Calculated properties

| crystal | space group | system | measured | theory | remark | result |
|---|---|---|---|---|---|---|
| Mg2ZnS2Se | Cmc21 | (110) surface, 12.0 Å film | - | HISS | - | ionization energy 7.4 eV |
| (0 0 1) oP10-chromium tetraboride surface | - | slab thickness = 8.5 Å | - | r2SCAN+rVV10 | - | specific surface energy 3.5 J m-2 |
| K2TcF6 | P-3 | Na substituting for K, 1 in 6 | - | vdW-DF-cx | doubtful: it includes the strain energy of another functional's geometry | ΔE_sub 0.9 eV |
| Zr3Au2Al | Fd-3m | substitutional Zn on the Au site, 1 of 8 replaced | - | r2SCAN+D3(BJ) | - | ΔE_sub 0.4 eV |
| ZnSiO3 (zinc metasilicate) | Ibam | substitutional Co on the Si site, 1 of 8 replaced | - | r²SCAN | doubtful: it includes the strain energy of another functional's geometry | ΔE_sub 7.1 eV |
| Ni3Si (trinickel silicide) | I4/mmm | neutral Si vacancy, supercell of 32 atoms, under nickel-rich conditions | - | r2SCAN+rVV10 | doubtful: it includes the strain energy of another functional's geometry | E_f 1.7 eV |
| BaZnAl3 | I4mm | neutral Al vacancy (4-fold site), 45-atom host supercell | - | r²SCAN | - | near-Fermi-level density of states (DOS, window half-width ≈ 0.4 eV) 0.332 states/eV per atom |
| LaMnO3 (lanthanum manganese oxide) | Pnma | substitutional Ni on the Mn site, 1 of 8 replaced | undoped LaMnO3 (orthorhombic perovskite, Pnma): band gap = 1.3 eV | LC-ωPBE | doubtful: the cell isn't fully relaxed | theoretical width of the largest electronic gap close to E_F 6.424 eV; theoretical occupied-unoccupied gap 6.424 eV; net spin magnetization integrated over the cell 29 μ_B; maximum local spin moment 4.301 μ_B |
| Ba2Cu3VS6 | C2/c | - | - | B3PW91 | - | theoretical width of the largest electronic gap close to E_F 1.945 eV; theoretical occupied-unoccupied gap 1.945 eV |
| (1 0 0) Ag4Zn surface | C2/m | slab thickness = 9.5 Å | - | HSEsol | - | near-Fermi-level density of states (DOS, window half-width ≈ 0.2 eV) 0.249 states/eV per atom |
| (1 0 0) Cs2SnCl3Br surface | I4mm | slab thickness = 11.0 Å | - | PBEsol+D3 | - | electron affinity (EA) 2.3 eV |
| CuIrS2 | - | (11-20)-oriented slab, around 14 Å in thickness, indices relative to the ordered structure's axes | - | optPBE-vdW | - | ionization energy 5.4 eV |